Simulation summary

According to r²SCAN, tetragonal NiY2O2 (space group I4/mmm) has a formation enthalpy of -2.4 eV atom⁻¹.
According to r²SCAN, hexagonal Ag3O (space group P6322) has a formation enthalpy of 0.0 eV atom⁻¹.
At the r²SCAN level, orthorhombic MgLaLi2 (space group Cmcm) shows a maximum atomic magnetic moment μ_max of 0.42 μB, a spontaneous magnetization of 0.00 T, a spin polarization ratio at the Fermi energy (absolute value) of 0.0 % and an energetic preference for ferromagnetism over the lowest-lying alternative ordering of -18 meV per magnetic atom.
At the r²SCAN level, hexagonal BeLi2Si (space group P63/mmc) shows a ρ(300 K) for 8 nm × 8 nm wire from r2SCAN of 53.8 uOhm cm.
According to PBEsol, harmonic, cubic ZrPdRa2O6 (space group Fm-3m) has a lowest Γ-point optical phonon frequency (PBEsol, negative if imaginary) of 100 cm-1, a highest zone-centre vibrational frequency in PBEsol neglecting LO–TO splitting of 705 cm-1, a PBEsol-calculated frequency of the lowest-lying cell-doubling phonon (negative for an unstable mode) of 76 cm-1, a largest imaginary phonon frequency from PBEsol (shown as negative, 0 if none) of 0 cm-1, a maximum phonon frequency (PBEsol) of 711 cm-1 and a PBEsol mean phonon frequency ⟨ω⟩ of 296 cm-1.
According to r²SCAN+rVV10, monoclinic Cs2GeS3 (space group C2/m) has a theoretical density of 3.61 g/cm^3, a formation energy ΔEcp relative to the most competing phases of -43 meV/atom and a cohesive energy Ec of 3.64 eV atom⁻¹.
At the r²SCAN level, rhombohedral Zn4KAs3 (space group R-3m) shows a formation enthalpy of -0.4 eV atom⁻¹.
According to GGA-PBE, LiBaCaAu (space group Pmmn) has a formation enthalpy of -0.4 eV atom⁻¹.
At the r²SCAN+rVV10 level, tetragonal MnGeS2 (space group P4/mmm) shows a cell volume per atom of 18 A^3/atom.
At the r²SCAN+rVV10, averaged at 300 K level, Cr2Se3 (space group R-3c) shows an average hole effective mass of 0.39 m_e.
According to GGA-PBEsol, tetragonal RuLaGe (space group P4/nmm) has a phonon-limited electrical resistivity at 300 K in the lowest-resistivity direction of 43.24 uOhm cm, a ρ_max/ρ_min over crystal directions of 1.45, an electron-phonon resistivity at 77 K in the Ziman approximation of 10.42 uOhm cm, a phonon-limited temperature coefficient of resistivity α (300 K) of 0.35 % per K, an electron momentum relaxation time at 300 K (Drude model) of 8.1 fs and a PBEsol plasma energy of 3.33 eV.
According to r²SCAN+rVV10, tetragonal Gd2SbO4Br (space group P4/mmm) has a theoretical density of 6.87 g/cm^3, a formation energy ΔEcp relative to the most competing phases of 375 meV/atom and a cohesive energy Ec of 5.55 eV atom⁻¹.
At the r²SCAN+rVV10 level, orthorhombic AgCsICl (space group Cmc21) shows a computed energy band gap of 2.9 eV.
At the HSE level, orthorhombic Zn5SeS4 (space group Imm2) shows a formation enthalpy of -0.9 eV atom⁻¹.
At the HSE level, PbHfO3 (space group I4cm) shows a computed energy band gap of 3.7 eV. As measured, PbHfO3 (perovskite, Pbam) has a band gap of 3.4 eV (optical measurement).
According to r²SCAN, SmCo2O2 (space group C2/m) has a theoretical density of 8.11 g/cm^3, a formation energy ΔEcp relative to the most competing phases of 626 meV/atom and a Fermi-level density of states of 0.33 per eV per atom.
According to r²SCAN+rVV10, LiBF4 (space group I41/a) has a theoretical density of 2.56 g/cm^3 and a cohesive energy Ec of 5.08 eV atom⁻¹. Experimentally, LiBF4 (P3121) has a density of 1.967 g/cm³.
At the r²SCAN+rVV10 level, cubic BaF2 (space group Fm-3m) shows a total (electronic + ionic) dielectric constant of 7. In experiments on it, the static permittivity is 7.32.
According to r²SCAN+rVV10, orthorhombic SnOs2Ge2 (space group Pbcn) has a magnetization M of 0.0 μB per atom.
At the HSE level, monoclinic TaSbO4 (space group C2/c) shows a computed energy band gap of 3.4 eV. When TaSbO4 (phase not stated) is measured, the band gap is 3.7 eV (powder).
At the GGA-PBE level, tetragonal IrRuV2 (space group I4/mmm) (element: V) shows a principal EFG component Vzz at V of 0.59 10²¹ V/m², a V quadrupolar asymmetry parameter ηQ of 0.00, a ⁵¹V nuclear quadrupole coupling constant (CQ) of 0.75 MHz and a highest pure quadrupole resonance frequency of V-51 of 0.16 MHz.
At the GGA-PBEsol level, trigonal TaSnLaO6 (space group P321) shows a magnetization M of 0.0 μB per atom.
At the r²SCAN level, orthorhombic TiAu2BaS4 (space group I222) shows a cell volume per atom of 25 A^3/atom.
At the PBEsol with the coupling to phonons level, cubic CdAuSb (space group F-43m) shows a Sommerfeld constant γ of 2.76 mJ/(mol K²).